hybrid DFT (HSE06) predicts that scheelite-type NaIO4 in I41/a has a ΔH$_{f}$ of -0.55 eV/atom. Measurements on it find a formation enthalpy of -429.28 kJ/mol (298 K).
DFT (r2SCAN) gives rhombohedral gadolinium oxyfluoride a ΔH$_{f}$ of -4.11 eV/atom. Experimentally, it has a formation enthalpy of -1201 kJ/mol (powder, 298 K, oxide melt drop solution calorimetry).
DFT (r2SCAN) gives triclinic Y$_{3}$PdP$_{4}$O$_{16}$ in P1 a ΔH$_{f}$ of -2.78 eV/atom.
DFT (r2SCAN) predicts that WC-type CrC in P-6m2 has a ΔH$_{f}$ of 0.09 eV/atom.
r2SCAN+U predicts that K2NiF4-type MnSr$_{2}$O$_{4}$ has a ΔH$_{f}$ of -2.74 eV/atom.
r2SCAN+rVV10 gives CsBiMgSe3 in P21/m a ΔH$_{f}$ of -1.09 eV/atom.
hybrid DFT (HSE06) gives hexagonal Sn$_{3}$Zn$_{2}$O$_{8}$ in P6$_{3}$mc a ΔH$_{f}$ of -1.56 eV/atom.
DFT (r2SCAN) gives hexagonal ZnHf$_{2}$N in P6$_{3}$/mmc a ΔH$_{f}$ of -1.04 eV/atom.
r2SCANh predicts that HfBe8Sn7As16 in I-4 has a ΔH$_{f}$ of -0.28 eV/atom.
hybrid DFT (HSE06) predicts that double perovskite YSr$_{2}$SbO$_{6}$ has a ΔH$_{f}$ of -2.75 eV/atom.
DFT (r2SCAN) predicts that orthorhombic Sc$_{2}$YTe in Cmcm has a ΔH$_{f}$ of -0.73 eV/atom.
hybrid DFT (HSE06) gives monoclinic TaMnO$_{4}$ in P2/c a ΔH$_{f}$ of -2.50 eV/atom.
r2SCAN+rVV10 predicts that monoclinic Pb$_{2}$Cd$_{2}$As$_{3}$N in C2 has a ΔH$_{f}$ of 0.16 eV/atom.
r2SCAN+U predicts that rhombohedral Fe$_{4}$CoZnO$_{8}$ in R3m has a ΔH$_{f}$ of -1.64 eV/atom.
r2SCAN+U gives LiMnSi2O6 in P-1 a ΔH$_{f}$ of -2.74 eV/atom.
DFT-PBEsol predicts that rhombohedral TlPt$_{8}$Ba$_{3}$ in R3m has a ΔH$_{f}$ of -0.64 eV/atom.
DFT (r2SCAN) predicts that cubic GaNi$_{6}$Si in Fm-3m has a ΔH$_{f}$ of -0.35 eV/atom.
r2SCAN+rVV10 predicts that monoclinic AlTaO$_{4}$ (aluminum tantalate) in P2/c has a ΔH$_{f}$ of -3.26 eV/atom.
r2SCAN+rVV10 predicts that Ni3Sn-type InTi$_{3}$ has a ΔH$_{f}$ of -0.19 eV/atom.
DFT (r2SCAN) predicts that triclinic Sn$_{6}$FeLa$_{17}$O$_{36}$ in P1 has a ΔH$_{f}$ of -3.04 eV/atom.
r2SCANh predicts that 3R-silver ferrite has a ΔH$_{f}$ of -1.21 eV/atom.
r2SCAN+rVV10 predicts that tetragonal Pt$_{7}$ScCa$_{2}$As$_{3}$ in I-4m2 has a ΔH$_{f}$ of -0.99 eV/atom.
r2SCAN+rVV10 predicts that rhombohedral ZrS$_{2}$ (zirconium disulfide) in R-3m has a ΔH$_{f}$ of -1.77 eV/atom. Experimentally, ZrS2 (P-3m1) has a formation enthalpy of -138 kcal/mol (298 K).
r2SCAN+U predicts that PbMn2F6 in P-31m has a ΔH$_{f}$ of -2.80 eV/atom.
DFT (r2SCAN) gives tetragonal CuPd$_{7}$Sm$_{8}$Sb$_{16}$ in I-4m2 (non-spin-polarized) a ΔH$_{f}$ of -0.90 eV/atom.
r2SCAN+rVV10 gives tetragonal InZn$_{2}$AgS$_{4}$ in I-42m a ΔH$_{f}$ of -0.75 eV/atom.
r2SCAN+rVV10 gives SrGaGeH in P3m1 a ΔH$_{f}$ of -0.61 eV/atom.
DFT (r2SCAN) predicts that YMg5Pd6 in P2/m has a ΔH$_{f}$ of -0.73 eV/atom.
r2SCAN+rVV10 predicts that orthorhombic GaCdCa in Pnma has a ΔH$_{f}$ of -0.47 eV/atom.
r2SCAN+rVV10 gives tetragonal UNa$_{2}$GeO$_{6}$ in P4$_{2}$/m a ΔH$_{f}$ of -2.56 eV/atom.
DFT (r2SCAN) predicts that orthorhombic Al$_{9}$Co$_{2}$Y$_{3}$ in Immm has a ΔH$_{f}$ of -0.47 eV/atom.
r2SCAN+rVV10 gives monoclinic InHgCuTe$_{3}$ in Cm a ΔH$_{f}$ of -0.27 eV/atom.